Calculated properties

[r2SCAN molecular dynamics] m-HfO2(-111) fluorinated to 18.3 F atoms/nm², one impact of a neutral 35 eV Ar atom, incident along the normal, aimed at a point 0.1 Å from the highest Hf atom, on a line that passes 0.54 Å from F 1.8 Å above the top and 0.10 Å from Hf at the top, slab at 0 K, depths below the host's highest atom, negative above it (remark: one trajectory, not a mean): nearest-neighbor distance dNN of the projectile at 36 fs = 2.07 Å, nearest-neighbor distance dNN of the projectile at 49.5 fs = 2.08 Å, nearest-neighbor distance dNN of the projectile at 78.9 fs = 2.51 Å, nearest-neighbor distance dNN of the projectile at 106.6 fs = 2.73 Å, nearest-neighbor distance dNN of the projectile at 146.3 fs = 3.34 Å, nearest-neighbor distance dNN of the projectile at 172.2 fs = 3.60 Å
[r2SCAN-D4/SMD//B3LYP-D4] Si-N bond scission by aqueous HF in Si(NHSiH3)2F-NHSiH3 (a model cluster for Si3N4), extra explicit waters: 3, etchant: 1 M, mechanism: associative (remark: this method missed its lab check; the change with temperature is unreliable; ωB97M-V's Si-N barriers are far below those from measured etch rates): per-bond log10 TST rate (rate in s⁻¹) for 1 M etchant at T = 80 °C = 5.2
[transition-state theory on PBEsol with r2SCAN+rVV10's prefactor] lone Mo ad-atom directly on MgO(100), with no layer in between (remark: the same calculation in r2SCAN+rVV10 missed its lab check on barriers): per-path rate constant for hopping in the lowest-barrier direction at 25 °C = 7.5e+08 s⁻¹, per-path rate constant for hopping in the lowest-barrier direction at 100 °C = 3.1e+09 s⁻¹, per-path rate constant for hopping in the lowest-barrier direction at 250 °C = 1.5e+10 s⁻¹, per-path rate constant for hopping in the lowest-barrier direction at 400 °C = 3.7e+10 s⁻¹
[RPBE] NTa (P-6m2, No. 187), isostructural with WC, tensile axis [0001], superposed isotropic pressure held at 4 GPa, remaining stresses relaxed, stress and strain with respect to the hydrostatically compressed crystal (remark: not checked against measurements; in r2SCAN an instability sets in before the peak): ideal tensile strength (ITS, first local maximum in true stress) = 110.3 GPa, engineering strain corresponding to the ideal tensile strength = 32.5 %
[PBEsol (partly with r2SCAN force constants) + T-matrix and Boltzmann transport] zinc-blende CSi, tellurium on the carbon site, charge state +1, 1 unpaired electron, free-carrier scattering neglected, defect concentration 1 × 10²⁰ cm⁻³ (remark: the same calculation in r2SCAN missed its lab check on dopants that give free carriers; the defect's scattering is probably a little low; leaves out scattering by the defect's spin or reorientation; may not be converged in the phonon mesh): κph at T = 200 K = 209 W/(m K), κph at T = 400 K = 136 W/(m K), κph at T = 600 K = 101 W/(m K)
[RPBE on rescaled rev-vdW-DF2 geometries] Pt substituting for one Al atom at a depth of 2.1 Å in Al/Ru-terminated RuAl(110) (remark: the same calculation in rev-vdW-DF2 missed its lab check on pure metals): substitutional formation energy E_form (Pt supplied by solid platinum, Al removed to solid aluminum) = 1.61 eV, energy of segregation from the corresponding site 4.2 Å deep to this site (negative if favorable) = -0.06 eV
[DFT (r2SCAN)] amorphous InGaZnO4 (cooled at 3 K/ps), In atom (bonded to 4 O and 1 H; to 6 O without the defect; 2.03 Å from the defect) at an O vacancy holding one H (charge -1; as H on metal; the missing O was bonded to 2 In and 1 Zn; nearest metals Zn at 1.4 Å, Ga at 1.5 Å, In at 2.4 Å, Zn at 2.9 Å and Zn at 3.5 Å) (remark: such values missed their lab check, which had only other elements; a learned potential made the glass; metals trap two of the electrons, and in HSE06 such forms are almost never as stable as charge +1): ¹¹⁵In quadrupolar coupling constant C_Q = -150 MHz, quadrupolar asymmetry parameter ηQ = 0.66
[DD-PBE0 on HSE06 geometries] zircon-type HfO4Si, oxygen divacancy (V_O–V_O), -3 charge state, S = 1/2, symmetry close to C1: N↑ − N↓ summed over all Hf atoms = 0.65 electrons, N↑ − N↓ summed over all O atoms = 0.23 electrons, N↑ − N↓ summed over all Si atoms = 0.12 electrons
[ωB97M-V/SMD//B3LYP-D4] the aqueous cleavage of the Al-N bond of Al(OH)2(H2O)-NHAl(OH)2(H2O) (a cluster model of AlN) by OH⁻, 3 further explicit waters, etchant at 1 mol/L, hydrolysis (remark: this method missed its lab check; includes the metal's uptake of water; the metal may hold too few waters; forms with a further bridge, which can be much lower, were left out): electronic complexation energy (reactant complex minus separated reactants) = -146.4 kJ mol⁻¹, electronic energy change from isolated reactants to the transition state for aluminum–nitrogen bond cleavage = -91.9 kJ mol⁻¹, product complex (PC) electronic energy relative to infinitely separated reactants = -173.2 kJ mol⁻¹
[r2SCAN+rVV10] clean Si(001)-2×1, reaction SiH2Cl2(g) → SiHCl2* + H* (dissociative adsorption) at neighbouring atoms of two dimers in one row (bare Si and bare Si), 2.36 nm² cell (remark: not checked against measurements; the path was followed in a higher electronic state): E_rxn (product vs. separated reactants) = -2.25 eV
[optB88-vdW//rev-vdW-DF2] Mo(110) surface (Im-3m, No. 229) (remark: not checked against measurements): workfunction = 4.79 eV [measured: work function = 4.95 eV ((110) face)]
[r2SCAN+rVV10] pyridine adsorbed on bare anatase TiO2(101), coverage 0.86 per nm², intact: adsorption energy (negative if bound) = -1.35 eV
[rev-vdW-DF2] reaction AlH3(N(CH3)3)* → AlH2(N(CH3)3)* + H* on Al/Sc-terminated Al3Sc(111) precovered with 10.3 Sc per nm², cell cross-section 1.16 nm^2 (remark: the saddle has no imaginary mode on a rigid slab): dTS(Al-H), breaking bond = 2.04 Å, total net Bader charge of the adsorbed species in the TS geometry = -1.70 e, ZPE difference between transition state and initial state = -0.04 eV
[r2SCAN+rVV10] a 4-layer stack of MoS2 in AbA BcB CbC BcB stacking, sites lettered from the bottom, anions in capitals (remark: not checked against measurements): interlayer binding energy per van der Waals gap = 22.20 meV Å⁻², electrostatic potential of the top vacuum region relative to the bottom one = -55.8 mV, perpendicular 2D polarization P⊥ (positive from bottom to top) = -0.494 pC/m
[DFT (LDA)] polar Pca2₁ phase of ZrO2 with 3.12 cat.% Sc and 3.12 cat.% Ta, zero stress, single Zr30ScTaO64 SQS, single domain, axis 1 ∥ long axis, axis 3 ∥ P (fluorite reference) (remark: not checked against measurements): C11 = 402 GPa, C22 = 393 GPa, C33 = 373 GPa, C23 = 132 GPa, C13 = 127 GPa, C12 = 165 GPa
[r2SCAN ΔSCF on r2SCAN+rVV10 geometries] Ru(0001), with a quarter layer of O in hcp hollows (2×2), O atom (bonded to H and C, and to Ru of the surface; donating an H bond to O) of intact adsorbed EtOH, coverage 0.99 per nm² (remark: not checked against measurements): core-level O 1s binding-energy shift (relative to O bonded to H and C in gaseous EtOH, after adding the adsorbate-free surface's work function) = -0.48 eV, initial-state part of the O 1s shift (relative to O bonded to H and C in gaseous EtOH, after adding the adsorbate-free surface's work function) = 2.51 eV, final-state (screening) part of the O 1s shift (relative to O bonded to H and C in gaseous EtOH, after adding the adsorbate-free surface's work function) = -2.99 eV
[RPBE + transition-state theory with a kT/h prefactor] dangling bond on an O atom bonded to two Hf, near the interface between amorphous HfO2 and 1L WSe2, 1.5 Å into the amorphous HfO2 from interface 1, total charge 0, reaction: O-H + H′2 → O-H′ + HH′ (remark: one path at one site in one model; not checked against measurements): order of magnitude, log10(k/s⁻¹), of the forward rate with zero-point vibrational energy correction at 125 °C = -29.8, order of magnitude, log10(k/s⁻¹), of the forward rate with zero-point vibrational energy correction at 400 °C = -12.1, log10 of the ZPE-corrected reverse rate constant in s⁻¹ at 125 °C = -29.4, log10 of the ZPE-corrected reverse rate constant in s⁻¹ at 400 °C = -11.9
[DFT (r2SCAN)] amorphous-phase Ga2O3, Ga atom (bonded to 4 O; 3.51 Å from the defect) at interstitial H (charge -1; as a hydroxyl; nearest metals Ga at 2.4 Å, Ga at 2.4 Å, Ga at 2.8 Å, Ga at 3.2 Å and Ga at 3.4 Å) (remark: not checked against measurements; a learned potential made the glass; metals trap two of the electrons, and in HSE06 such forms are almost never as stable as charge +1; includes a lasting rearrangement of the glass; without the cell's charged background, about 0.2 eV higher per unit of positive charge; with the core hole its sign may differ): initial-state Ga 1s binding energy relative to the average for gallium in the defect-free film = 0.01 eV, initial-state Ga 1s core-level binding energy shift relative to the same atom in the defect-free structure = -0.47 eV
[optB88-vdW//rev-vdW-DF2] Co(NO) on Co/Si-terminated CoSi2(110) (remark: the same calculation in rev-vdW-DF2 missed its lab check): formation energy relative to Co(s), NH3(g), H2O(g) and H2(g) = 1.29 eV
[DFT (PBEsol)] W_4 on bare β-Mo2N-type tetragonal W2N(001), lowest-lying isomer found, unreacted with the support (remark: the same calculation in r2SCAN+rVV10 missed its lab check; rests on an intact structure that is metastable against reacting with the surface; the surface is metastable, as it has a lower form): energy gain per atom on clustering of isolated adatoms (positive if clustering is favorable) = 0.79 eV, E_(N−1) + E1 − EN (adsorbed clusters and isolated adatom) = 1.23 eV, excess energy per atom relative to the bulk metal = 1.69 eV, binding energy per atom relative to free atoms (positive = bound) = 7.45 eV, ΔE of fission into supported clusters of size 2 and 2 = 2.13 eV
[ωB97M-V/SMD//B3LYP-D4] Si-Si cleavage reaction between F⁻(aq) and the Si(OH)3-SiH3 cluster model of silicon, no further explicit waters, etchant at 1 mol/L, associative path (remark: this method missed its lab check; the change with temperature is unreliable; with so few waters the separated reactants lie too high, so the etchant seems too reactive): largest free energy barrier at 80 °C measured from the reactants or any preceding minimum = 18.5 kJ mol⁻¹, per-bond log10 TST rate (rate in s⁻¹) for 1 M etchant at T = 80 °C = 10.1
[r2SCAN+rVV10] free-standing (001) slab of tetragonal (P42/nmc) ZrO2 with 6 cation layers, Miller indices referred to a 3.6 × 3.6 × 5.2 Å cell, under +1.5% biaxial strain, clean surfaces (remark: not checked against measurements; it may have no barrier to the lower form; only metastable): surface energy γ (mean of both faces, relative to the equally strained crystal) = 1.62 J/m², energy above the unstrained bulk P21/c phase = 538.0 meV per cation, energy relative to the most stable structure found for this film = 37 meV per cation, absolute vacuum-level difference between the two surfaces = 0.00 eV
[PBE0-D3(BJ)//ωB97X-D3(BJ)] gas-phase reaction MoO2Br2 + SiH3OH → MoO(OSiH3)(OH)Br2, second reactant: a molecular model of a lone silanol, in its smallest model; surface modeled: silica (remark: not checked against measurements): molar reaction enthalpy ΔrH at T = 298 K = -20.4 kJ mol⁻¹
[DFT (PBEsol)] single Co adatom on one layer of pseudomorphic Zn on Cu(111) (remark: not checked against measurements; the added element's arrangement is assumed): lowest hopping diffusion barrier = 0.062 eV